{"formula": "Sr2SiO4", "sg": "I4/mmm", "xc": "PET-OMat-S (machine-learned potential)", "cell volume per atom [Å^3/atom]": 12.3}
{"formula": "Nb2GaP", "sg": "R-3m", "xc": "r2SCAN", "cell volume per atom [Å^3/atom]": 17.1}
{"formula": "HfCrAg", "sg": "P4/nmm", "xc": "HSE06", "cell volume per atom [Å^3/atom]": 16.8}
{"formula": "Ca3PbF8", "sg": "Pm-3m", "case": "under biaxial strain of -0.8% in the (001) plane", "xc": "PBEsol", "cell volume per atom [Å^3/atom]": 14.1}
{"formula": "La5Ag", "sg": "P4/mmm", "case": "+2% biaxial strain in the (110) plane", "xc": "r²SCAN+rVV10", "cell volume per atom [Å^3/atom]": 33.1}
{"formula": "RbMgSb", "sg": "P4/nmm", "xc": "r2SCAN", "cell volume per atom [Å^3/atom]": 34.1}
{"formula": "ZrTiPd2Cu2In2", "sg": "P-4m2", "xc": "MACE-MPA-0 (machine-learned potential)", "cell volume per atom [Å^3/atom]": 16.8}
{"formula": "InB3P3Sb", "sg": "R3m", "xc": "r2SCAN", "cell volume per atom [Å^3/atom]": 16.4}
{"formula": "InGa3PBi3", "sg": "Pmm2", "xc": "PET-OMat-S (machine-learned potential)", "cell volume per atom [Å^3/atom]": 31.6}
{"formula": "BeO", "sg": "P6_3/m", "case": "under an applied pressure of 4.5 GPa", "xc": "PBEsol", "cell volume per atom [Å^3/atom]": 8.0, "expt.": "BeO (P63mc) at ambient pressure: volume = 6.90 Å³/atom (diffraction)"}
{"formula": "TiSnO4", "sg": "I-4m2", "xc": "PET-OMAD-S (machine-learned potential)", "cell volume per atom [Å^3/atom]": 12.7}
{"formula": "TaP", "sg": "Pnma", "xc": "vdW-DF-cx", "cell volume per atom [Å^3/atom]": 15.9}
{"formula": "Pt3IrSi2", "sg": "Cm", "xc": "PBEsol", "remark": "doubtful: it relaxed to a cell whose proportions differ from the given one's by over 8%", "cell volume per atom [Å^3/atom]": 15.0}
{"formula": "ZrNbMoRu", "sg": "F-43m", "xc": "TM", "cell volume per atom [Å^3/atom]": 16.8}
{"formula": "RbHgScF6", "sg": "P312", "case": "+2.4% uniaxial strain along [11-20]", "xc": "PBEsol", "cell volume per atom [Å^3/atom]": 19.2}
{"formula": "SnGe6C", "sg": "P3m1", "xc": "MACE-MPA-0 (machine-learned potential)", "cell volume per atom [Å^3/atom]": 22.0}
{"formula": "MgAu2ZnAl", "sg": "P3m1", "xc": "SevenNet-0 (machine-learned potential)", "cell volume per atom [Å^3/atom]": 18.8}
{"formula": "SnGeSe4", "sg": "P-42c", "xc": "PBEsol", "cell volume per atom [Å^3/atom]": 28.2}
{"formula": "NbRu3Si2", "sg": "P4/mmm", "xc": "PET-OMat-S (machine-learned potential)", "cell volume per atom [Å^3/atom]": 13.7}
{"formula": "La4AgAl", "sg": "P4/mmm", "xc": "HSE06", "cell volume per atom [Å^3/atom]": 31.6}
{"formula": "CaCuTeF", "sg": "P4/nmm", "xc": "HSE06", "cell volume per atom [Å^3/atom]": 19.1}
{"formula": "BTe", "sg": "R-3m", "xc": "r²SCAN+D3(BJ)", "cell volume per atom [Å^3/atom]": 20.7}
{"formula": "Mg3HgSe4", "sg": "P-43m", "xc": "LDA", "cell volume per atom [Å^3/atom]": 25.9}
{"formula": "InAl5P6", "sg": "R3", "xc": "GFN1-xTB (tight binding)", "cell volume per atom [Å^3/atom]": 22.3}
{"formula": "ZrN", "sg": "P-62m", "xc": "optB88-vdW", "cell volume per atom [Å^3/atom]": 13.3, "expt.": "ZrN (Fm-3m): volume = 11.99 Å³/atom (diffraction)"}
{"formula": "Y2InCu3O6", "sg": "C2/m", "xc": "r2SCAN", "cell volume per atom [Å^3/atom]": 14.8}
{"formula": "Mg4Au4AlGa3", "sg": "P-43m", "xc": "PET-OMAD-S (machine-learned potential)", "cell volume per atom [Å^3/atom]": 19.7}
{"formula": "Ti2ZrNi", "sg": "P4/mmm", "xc": "mBEEF", "cell volume per atom [Å^3/atom]": 16.4}
{"formula": "Ba2LaBiO6", "sg": "Fm-3m", "xc": "PBEsol", "cell volume per atom [Å^3/atom]": 17.0}
{"formula": "BeZnTeS", "sg": "Pm", "xc": "SG4", "cell volume per atom [Å^3/atom]": 20.4}
{"formula": "NbMo", "sg": "Fd-3m", "xc": "r²SCAN-L", "cell volume per atom [Å^3/atom]": 16.8}
{"formula": "CaNb2O6", "sg": "C2/m", "xc": "PBEsol", "cell volume per atom [Å^3/atom]": 13.6, "expt.": "CaNb2O6 (Pbcn): volume = 12.41 Å³/atom (diffraction)"}